First-principles data

Compound & Space group & Case & Theory & Remark & Result & observed \\
\hline
ordered Zr$_{0.5}$Ti$_{0.5}$S$_{2}$ & P$\bar{3}$m1, #164 & neutral interstitial Zr (Zr$_\text{i}$), 24-atom supercell at +1% equibiaxial strain parallel to (0001), pure elements as reservoirs & rev-vdW-DF2 & doubtful: it includes the strain energy of another functional's geometry & E$_{form}$ -2.8 eV & - \\
vacancy-ordered double perovskite Rb2WCl6 & Fm-3m & (111) surface, 11.4 Å film & GGA-PBEsol & - & average nearest-neighbor distance ⟨d$_{NN}$⟩ 2.595 Å; film thickness (nucleus to nucleus) 8.441 Å; shortest interatomic contact 2.360 Å & - \\
cubic silver(I) oxide & Pn$\bar{3}$m, #224 & substitutional N impurity at the O site (NO), sublattice concentration 1/8 & vdW-DF-cx & doubtful & energy of substitution 2.6 eV & - \\
Ti$_{2}$NbN$_{3}$(100) surface & C2/m, #12 & 12.9 Å thick & GGA-PBE & - & density of electronic states g(E) within roughly 0.2 eV on either side of the Fermi level 0.455 states/eV per atom & - \\
VPBr & P6$_{3}$mc, #186 & 2D sheet, 4 layers thick & PBE+D3(BJ) & - & density of electronic states g(E) within roughly 0.2 eV on either side of the Fermi level 0.855 states/eV per atom; DOS spin polarization near E$_{F}$ -25.66 %; maximum atom-resolved spin moment 0.366 μB & - \\
demicheleite-(I) (BiSI) & Pnma & - & AM05 & - & enthalpy of formation -0.4 eV/atom & formation enthalpy = -121.2 kJ/mol (powder, 298 K, EMF with an ionic-liquid electrolyte) \\
LiBiSeTe & Pmn21 & (100) surface, 8.9 Å film & DFT-LDA & - & CBM depth below vacuum 4.5 eV & - \\
beta-gallium(III) oxide(100) surface & C2/m, #12 & 6.0 Å thick & optB86b-vdW & - & E$_{vac}$ − E$_{VBM}$ 7.2 eV & - \\
MoWS2Se2 & P3m1 & - & HSE06@PBE & - & calculated widest DOS gap near the Fermi level E$_{F}$ 1.150 eV; calculated electronic gap between occupied and empty levels 1.150 eV & MoWS2Se2 (alloy, P63/mmc): optical gap = 1.74 eV (nanostructure, UV-Vis absorbance) \\
FeTi$_{2}$S$_{4}$ & C2/m, #12 & - & PET-OMat-S (machine-learned potential) & - & enthalpy of formation -1.1 eV/atom & - \\
Si$_{6}$CN$_{7}$ & P3, #143 & two widely spaced dopants & GGA-PBEsol & - & unit cell dimension a 7.902 Å; cell length c 5.572 Å; minimum C–C separation 4.632 Å & - \\
Cs5Ca2As3 & I4/mmm & - & GGA-PBE & - & volume per atom 40 Å³/atom & - \\